We ran DFT-PBEsol on Zr8N2O in C2/m and found that its calculated band gap is 0.00 eV. When K2Na2HgAs2 in R-3m, rhombohedral is calculated with PET-OMAD-S (machine-learned potential), the volume per atom is 32.8 Å³ per atom. We ran DFT-r2SCAN on the (100) surface of YScSn in P4/nmm (10.9 Å film) and found that its average nearest-neighbour interatomic distance is 3.050 Å, its z_max − z_min of the slab's atomic positions is 8.907 Å and its minimum interatomic distance is 2.937 Å. When a neutral vacancy on the Sr sublattice in SrFe2PAs in I4mm, tetragonal (25-atom host supercell) is calculated with DFT-r2SCAN, the density of states N(E) averaged over approximately EF ± 0.4 eV is 0.726 states/eV per atom. When YNi2GeP in I4mm, tetragonal is calculated with r2SCAN+rVV10, the density of states N(E) averaged over approximately EF ± 0.4 eV is 0.488 states/eV per atom. We ran DFT-r2SCAN on the (010) surface of Pt5PdGe2Si in Amm2, orthorhombic (11.4 Å thick) and found that its density of states N(E) averaged over approximately EF ± 0.2 eV is 0.325 states/eV per atom. As measured, ReSTe (F-43m) has a volume of 21.11 Å³/atom (296 K, diffraction). We ran HSE06+D3 on ReSTe in P-1, triclinic and found that its volume per atom is 21.8 Å³ per atom. When Ba2Sr2RhAu in P-4m2, tetragonal is calculated with PET-OMat-S (machine-learned potential), the ΔHf is -0.33 eV atom⁻¹. When a neutral Ta vacancy (site 2 of 2) in Ta3NbW4 in Pmmm (32-atom cell) is calculated with DFT-HSE06, the density of states N(E) averaged over approximately EF ± 0.4 eV is 0.654 states/eV per atom. We ran optB88-vdW on the (101) surface of PtTe in P4_2/mmc, tetragonal (10.2 Å thick) (remark: doubtful: it includes the strain energy of another functional's geometry) and found that its surface energy per unit area is 0.67 J/m^2. We ran DFT-r2SCAN on a neutral Al vacancy (site 3 of 3) in In3Ga2Al3As8 in Cm (48-atom cell, from the pure elements) (remark: doubtful) and found that its E_f is 3.63 eV. When CuCoTiSe4 in Imma, orthorhombic is calculated with PBEsol+DMFT, the calculated band gap is 0.00 eV. When the (11-20) surface of PdSnSe2 in R-3m, rhombohedral (5.9 Å thick) is calculated with DFT-HSE06 (remark: doubtful: it includes the strain energy of another functional's geometry), the surface energy per unit area is 0.31 J/m^2. When a neutral vacancy on the In sublattice (4-fold site) in hexagonal zinc indium sulfide in P6_3mc, hexagonal (42-atom host supercell) is calculated with rev-vdW-DF2, the average nearest-neighbor outward relaxation at the defect site is -0.342 Å and the maximum atomic displacement in the host lattice is 0.406 Å. When Mg2ZnO3 in P4_2/mmc, tetragonal is calculated with SCAN0, the calculated widest gap in the density of states around EF is 4.576 eV and the calculated energy gap between occupied and unoccupied states is 4.576 eV. When Ge3SiC in C2/m, monoclinic is calculated with SOGGA11, the density of states N(E) averaged over approximately EF ± 0.4 eV is 0.123 states/eV per atom. We ran DFT-r2SCAN on CsPrS2 in R-3m, rhombohedral (remark: doubtful: the cell isn't fully relaxed) and found that its net magnetic moment μ is 0.50 μ_B/atom. When the (110) surface of V5Mo3 in P4/mmm (10.7 Å film) is calculated with DFT-r2SCAN, the average nearest-neighbour interatomic distance is 2.556 Å, the z_max − z_min of the slab's atomic positions is 8.621 Å and the minimum interatomic distance is 2.491 Å. We ran DFT-r2SCAN on an Y dopant on a W site (site 2 of 2) in γ-tungsten trioxide (substituted fraction x = 1/8) (remark: doubtful) and found that its net spin magnetization integrated over the cell is 3 Bohr magnetons. We ran mBEEF on a sheet of TiTe2 in R-3m (2 layers) and found that its density of states N(E) averaged over approximately EF ± 0.2 eV is 0.403 states/eV per atom. We ran DFT-PBEsol on YCuHf2N4 in Cmcm, orthorhombic and found that its volume per atom is 11.8 Å³ per atom. We ran DFT (LDA) on a Si dopant on a C site in tin(II) oxalate in C2/c, monoclinic (substituted fraction x = 1/12) and found that its calculated widest gap in the density of states around EF is 1.829 eV and its calculated energy gap between occupied and unoccupied states is 1.829 eV. We ran r2SCAN+rVV10 on CoAu2AgIn in P3m1 and found that its net magnetic moment μ is 0.40 μ_B/atom. We ran DFT-PBEsol on Sn4Ge6S2Te7Se in Pm, monoclinic and found that its ΔHf is -0.21 eV atom⁻¹. We ran DFT-HSE06 on a Zn dopant on a Li site (site 1 of 2) in Li2PbGeCl6 in R3, rhombohedral (substituted fraction x = 1/6) (remark: doubtful: it includes the strain energy of another functional's geometry) and found that its ΔE_sub is 3.62 eV. When Ta5VNi2 in P-4m2, tetragonal is calculated with DFT-r2SCAN, the volume per atom is 15.7 Å³ per atom. When Fe3Pt6MnNi2 in C2/m is calculated with DFT (LDA) (remark: not the ground state; doubtful: it includes the strain energy of another functional's geometry), the ΔHf is -0.10 eV atom⁻¹. Experimentally, TiCo2Al (Fm-3m) has an ordered moment of 0.35 μB (for Co). We ran v2-sregTM on Heusler TiCo2Al in Fm-3m and found that its density of states N(E) averaged over approximately EF ± 0.4 eV is 0.387 states/eV per atom, its spin polarization around the Fermi energy is 91.50 % and its largest local magnetic moment (spin contribution) is 0.684 Bohr magnetons. We ran DFT-r2SCAN on a neutral vacancy on the Zn sublattice in La2ScZn in P4mm, tetragonal (32-atom supercell, referenced to the pure elements) and found that its E_f is 1.45 eV. We ran vdW-DF-cx on Ge2C in I4_1/amd, tetragonal and found that its density of states N(E) averaged over approximately EF ± 0.4 eV is 0.131 states/eV per atom. When a F dopant on an O site in a sheet of H2P2ZrO6 (substituted fraction x = 1/18) is calculated with DFT-r2SCAN, the a-axis lattice constant is 5.534 Å, the out-of-plane distance between the outermost atoms is 6.104 Å, the mean separation between the doped site and its nearest neighbour (NN) is 1.587 Å and the areal strain based on area per atom is 3.132 %. We ran r2SCAN+SOC on a neutral Sb-on-P antisite (site 4 of 4) in In4AlP4Sb in Imm2 (30-atom cell, from the pure elements) (remark: doubtful: it includes the strain energy of another functional's geometry) and found that its E_f is 0.75 eV.